{"compound": "PtAg3", "space_group": "Pm-3m", "system": "biaxially strained by +0.75% in the (001) plane", "method": "PBEsol", "DOS near E_F (about ±0.2 eV) [states/eV per atom]": 0.297, "mean magnitude of the group velocity on the Fermi surface [10⁵ m/s]": 8.253, "strain energy per atom [meV per atom]": 0.336, "mean in-plane stress σ_∥ (positive = tensile) [GPa]": 0.627}
{"compound": "Ti3WSe5Te3", "space_group": "P3m1", "method": "r2SCAN", "calculated electronic band gap [eV]": 0.0}
{"compound": "hexagonal ZnTe", "space_group": "P63mc", "experimental value": "volume = 27.59 Å³/atom (diffraction)", "method": "PBE", "average volume per atom [Å^3/atom]": 30}
{"compound": "ZnCu2Ni", "space_group": "P4/mmm", "system": "uniaxial [001] strain of +3%, laterally clamped", "method": "PET-OMAD-S (machine-learned potential)", "strain energy per atom [meV per atom]": 6.475, "uniaxial stress (tension positive) [GPa]": 5.908}
{"compound": "cubic PbCsBr3", "system": "-3% strain applied along the [110] axis", "method": "LDA", "calculated minimum direct band gap [eV]": 1.375}
{"compound": "MgZn3Sn2Si2N8", "space_group": "C2", "method": "PBE", "average volume per atom [Å^3/atom]": 12}
{"compound": "Zn3MgO4", "space_group": "P3m1", "system": "biaxially strained by -1.2% in the (0001) plane", "method": "PBE+D3(BJ)", "hole conductivity effective mass (directional harmonic mean) [m₀]": 0.697}
{"compound": "SnZnSeTe", "space_group": "R3m", "method": "PET-OMAD-S (machine-learned potential)", "incompressibility [GPa]": 49}